With r2SCAN+SOC, we obtain for a Ta substitutional on Mg (Ta$_\text{Mg}$) (site 1 of 2) in Mg$_2$SiO$_4$ (space group P$\bar{3}$m1) (1 out of 8) a calculated largest E$_g$ near the Fermi energy of 4.194 eV and a calculated occupied-unoccupied gap of 0.193 eV. In the lab, undoped Mg2SiO4 (Pnma) shows an optical gap of 8.4 eV (optical absorption and reflectivity).